Calculated properties

Q: What does PET-OMat-S (machine-learned potential) give for C₄Ge₃Si (Amm2)?
A: The volume is 12.3 Å³ per atom.

Task: estimate the MACE-MPA-0 (machine-learned potential) result for CaCu₂La₂O₆ (I4/mmm).
Answer: volume 13.1 Å³ per atom

Q: What does r²SCAN give for AsSb₃Sc₆Se₂ (C2/m)?
A: The volume is 22.9 Å³ per atom.

Experiment gives Al2CaO4 (P21/c) a volume of 12.73 Å³/atom (diffraction).
Q: What does r²SCAN give for Al₂CaO₄ (P2₁/m)?
A: The volume is 10.3 Å³ per atom.

Q: What does r²SCAN give for Li₃NaO₄ (Cm)?
A: The volume is 10.1 Å³ per atom.

Q: What does r2SCAN+D3(BJ) give for Se₁₀TaV₃ (Pm)?
A: The volume is 29.3 Å³ per atom.

Q: What does r²SCAN give for Fe₂Ni₅Pd₄ (C2/m)?
A: The volume is 12.5 Å³ per atom.

Q: What does r²SCAN give for Cd₃Ga₄PtSr₂ (P-4m2)?
A: The volume is 22.8 Å³ per atom.

Task: estimate the PET-MAD-S 1.6 (machine-learned potential) result for Au₂Mg₄Sn (R-3m).
Answer: volume 20.7 Å³ per atom

Q: What does PET-MAD-S 1.6 (machine-learned potential) give for Au₂GeSb (Pmmn)?
A: The volume is 21.6 Å³ per atom.

Q: What does PBEsol give for CoNiW (C2)?
A: The volume is 11.9 Å³ per atom.

Task: estimate the r²SCAN result for Pb6S2Te3Se (Cm).
Answer: volume 31.2 Å³ per atom

Q: What does PBEsol give for Cu3Au-type InMg₃?
A: The volume is 22.0 Å³ per atom.

Task: estimate the r²SCAN result for AsGa₂P (P2₁/m).
Answer: volume 21.7 Å³ per atom

Task: estimate the PBEsol result for Co₂CsS₂ (I4/mmm).
Answer: volume 18.7 Å³ per atom

Task: estimate the r²SCAN result for N₄Si₂Sn (Pm).
Answer: volume 12.2 Å³ per atom

Q: What does PBEsol give for TaNb2Al (P4/mmm)?
A: The volume is 17.1 Å³ per atom.

Task: estimate the SevenNet-l3i5 (machine-learned potential) result for Cu₈Sn (I4/mmm).
Answer: volume 13.0 Å³ per atom

Task: estimate the r2SCAN+D3(BJ) result for STe₅ (P1).
Answer: volume 32.9 Å³ per atom

Task: estimate the r²SCAN result for Ba4In2O (I41/amd).
Answer: volume 33.4 Å³ per atom

Q: What does r2SCAN+rVV10 give for STe₃Zn₄ (P-43m)?
A: The volume is 25.8 Å³ per atom.

Q: What does HSE06 give for AlCoNb₂Ru (C2/c)?
A: The volume is 15.1 Å³ per atom.

Task: estimate the r²SCAN result for Pt₄Sc₂Zn₃ (C2/m).
Answer: volume 15.6 Å³ per atom

Task: estimate the PET-OMat-S (machine-learned potential) result for Li₂N₂U (P-3m1).
Answer: volume 11.6 Å³ per atom